[r2SCAN] magnesium tin arsenide (MgSnAs2) (space group Cm, No. 8): volumetric mass density = 4.389 g/cm³, ⟨d_NN⟩ = 2.582 Å, lattice parameter along the a axis = 7.422 Å, lattice constant b = 4.286 Å, c = 7.393 Å, cell angle beta (conventional cell) = 109.6 deg
[PBEsol] Gd2CN2O2 (space group P-3m1, No. 164): volumetric mass density = 6.438 g/cm³, ⟨d_NN⟩ = 1.818 Å, lattice parameter along the a axis = 3.754 Å, c = 8.167 Å, mean Gd-site bond distance (CN = 7) = 2.398 Å [measured: a = 3.781 Å (powder X-ray diffraction)]
[r2SCAN] lanthanum lutetium phosphide (LaLuP2) (space group R-3m, No. 166): volumetric mass density = 6.401 g/cm³, ⟨d_NN⟩ = 2.863 Å, lattice parameter along the a axis = 4.103 Å, c = 20.06 Å, mean Lu-site bond distance (CN = 6) = 2.824 Å
[r2SCAN] WP (tungsten phosphide) (space group Fm-3m, No. 225): volumetric mass density = 11.82 g/cm³, ⟨d_NN⟩ = 2.471 Å, lattice parameter along the a axis = 4.942 Å, minimum pair distance r_min around W sites = 2.471 Å [measured: WP (Pnma): density 12.365 g/cm³ (X-ray)]
[r2SCAN] tin lead cadmium selenide (Sn2PbCdSe4) (space group Cmmm, No. 65): volumetric mass density = 6.795 g/cm³, ⟨d_NN⟩ = 2.941 Å, lattice parameter along the a axis = 8.453 Å, lattice constant b = 11.96 Å, c = 4.220 Å, mean Se-site bond distance (CN = 6) = 2.989 Å
[r2SCAN] NiAg2CuSn4 intermetallic (space group C2/m, No. 12): volumetric mass density = 8.310 g/cm³, ⟨d_NN⟩ = 2.626 Å, lattice parameter along the a axis = 12.99 Å, lattice constant b = 4.159 Å, c = 7.229 Å, cell angle beta (conventional cell) = 123.7 deg
[r2SCAN] Rh4NiMn5 intermetallic (space group P3m1, No. 156): volumetric mass density = 8.698 g/cm³, ⟨d_NN⟩ = 2.596 Å, lattice parameter along the a axis = 2.781 Å, c = 21.23 Å, mean Mn-site bond distance (CN = 12) = 2.742 Å
[r2SCAN] magnesium bismuth oxide (Mg4Bi2O) (space group I4/mmm, No. 139): volumetric mass density = 6.250 g/cm³, ⟨d_NN⟩ = 2.415 Å, lattice parameter along the a axis = 4.396 Å, c = 14.61 Å, d_avg (Mg site to first-shell neighbours) = 2.195 Å
[PBEsol] hafnium iron hydride (HfFeH) (space group Pmma, No. 51): volumetric mass density = 12.05 g/cm³, ⟨d_NN⟩ = 1.898 Å, lattice parameter along the a axis = 4.475 Å, lattice constant b = 3.159 Å, c = 4.588 Å, mean Hf-site bond distance (CN = 4) = 2.269 Å
[PBEsol] Mn3Fe7Co2Pd2 intermetallic (space group P4mm, No. 99) (remark: doubtful: the cells may be in different spin or electronic states, so their differences needn't come from the stated change): volumetric mass density = 9.373 g/cm³, ⟨d_NN⟩ = 2.459 Å, lattice parameter along the a axis = 2.523 Å, c = 24.68 Å
[r2SCAN] Ni9ZnBi2 intermetallic (space group P4/mmm, No. 123): volumetric mass density = 11.01 g/cm³, ⟨d_NN⟩ = 2.550 Å, lattice parameter along the a axis = 3.730 Å, c = 10.97 Å, mean Bi-site bond distance (CN = 12) = 2.668 Å
[r2SCAN+D3(BJ)] AlSiTe3 (space group C2/m): volumetric mass density = 4.995 g/cm³, ⟨d_NN⟩ = 2.527 Å, lattice parameter along the a axis = 6.844 Å, lattice constant b = 11.86 Å, c = 7.521 Å, cell angle beta (conventional cell) = 107.5 deg
[r2SCAN+rVV10] FeGe6Se3Te4 (space group R3m, No. 160): volumetric mass density = 6.151 g/cm³, ⟨d_NN⟩ = 2.781 Å, lattice parameter along the a axis = 4.058 Å, c = 70.38 Å, mean Fe-site bond distance (CN = 6) = 2.773 Å
[r2SCAN] FeRuAu2O8 (space group I-4): volumetric mass density = 7.633 g/cm³, ⟨d_NN⟩ = 1.801 Å, lattice parameter along the a axis = 4.920 Å, c = 12.20 Å, mean Au-site bond distance (CN = 8) = 2.438 Å
[PBEsol] BaCuO2 (barium cuprate) (space group Cmmm, No. 65): volumetric mass density = 6.500 g/cm³, ⟨d_NN⟩ = 2.135 Å, lattice parameter along the a axis = 5.615 Å, lattice constant b = 11.50 Å, c = 3.685 Å, mean Ba-site bond distance (CN = 8) = 2.756 Å
[r2SCAN] BaCo4InO7 (space group F-43m): volumetric mass density = 5.856 g/cm³, ⟨d_NN⟩ = 2.023 Å, lattice parameter along the a axis = 8.796 Å, mean Co-site bond distance (CN = 4) = 1.912 Å
[PBEsol] FeNbF6 (space group Fm-3m), spins alternating (311) planes: volumetric mass density = 3.418 g/cm³, ⟨d_NN⟩ = 1.964 Å
[HSE06] magnesium gold chloride (MgAuCl3) (space group R-3, No. 148): volumetric mass density = 4.410 g/cm³, ⟨d_NN⟩ = 2.485 Å, lattice parameter along the a axis = 6.564 Å, c = 19.84 Å, mean Au-site bond distance (CN = 3) = 2.477 Å
[HSE06+D3] C5H5FAtN (space group P21/m, No. 11): volumetric mass density = 2.718 g/cm³, ⟨d_NN⟩ = 1.217 Å, lattice parameter along the a axis = 6.873 Å, lattice constant b = 6.393 Å, c = 8.839 Å, cell angle beta (conventional cell) = 104.3 deg
[r2SCAN] strontium lead hydride (SrPbH6) (space group R-3, No. 148): volumetric mass density = 5.254 g/cm³, ⟨d_NN⟩ = 2.024 Å, lattice parameter along the a axis = 6.986 Å, c = 6.750 Å, d_avg (H site to first-shell neighbours) = 1.945 Å
[r2SCAN] Ta4Rh4As3P (space group Pm, No. 6): volumetric mass density = 12.80 g/cm³, ⟨d_NN⟩ = 2.457 Å, lattice parameter along the a axis = 6.420 Å, lattice constant b = 3.809 Å, c = 7.378 Å, cell angle beta (conventional cell) = 90.23 deg
[PBEsol] LaAlH6 (space group R-3m): volumetric mass density = 3.936 g/cm³, ⟨d_NN⟩ = 1.809 Å, lattice parameter along the a axis = 4.526 Å, c = 12.27 Å, mean Al-site bond distance (CN = 6) = 1.711 Å [measured: a = 6.527, c = 6.321 Å (powder, diffraction refinement)]
[r2SCAN] tantalum tungsten silicide (Ta3WSi3) (space group R3m, No. 160): volumetric mass density = 11.35 g/cm³, ⟨d_NN⟩ = 2.507 Å, lattice parameter along the a axis = 3.558 Å, c = 32.48 Å, mean Si-site bond distance (CN = 6) = 2.526 Å
[r2SCAN] CuAu-ordered CuGaS2 (space group P-4m2): volumetric mass density = 4.415 g/cm³, ⟨d_NN⟩ = 2.288 Å, lattice parameter along the a axis = 3.717 Å, c = 5.374 Å, mean Ga-site bond distance (CN = 4) = 2.304 Å [measured: CuGaS2 (gallite, I-42d): density 4.35 g/cm³ (calculated from X-ray cell)]